Calculated properties

With GGA-PBEsol, we obtain for AlGaN<sub>2</sub> [R3m] (ε<sub>biax</sub> = +3% in the (11-20) plane, all other strains zero) (remark: without LO-TO splitting) a highest zone-center phonon of 645 cm⁻¹.

With GGA-PBE, we obtain for BN [F-43m] ((001) plane strained biaxially by -1%) (remark: without LO-TO splitting) a highest zone-center phonon of 1049 cm⁻¹. Experimentally, unstrained BN (zinc blende (cubic), F-43m) has a highest zone-centre phonon of 1056 cm⁻¹ (Raman scattering).